Calculated properties

formula  symmetry  system  method  magnetic moment [μ_B/atom]  observed
CrCl3  R-3c  -  PBEsol  0.0  CrCl3 (R-3): saturation moment per atom = 0.72 μB (in a saturating field, magnetometry)
trigonal TiV2S3Se3  P3m1  -  LDA  0.1  -
rhombohedral Fe2Pd2Al  R-3m  keeping the Fe2Co2Al lattice  r2SCAN+rVV10  1.1  -
monoclinic MoTiSe2Te2  P2/m  keeping the HfTiSe2Te2 lattice  HSE06  0.4  -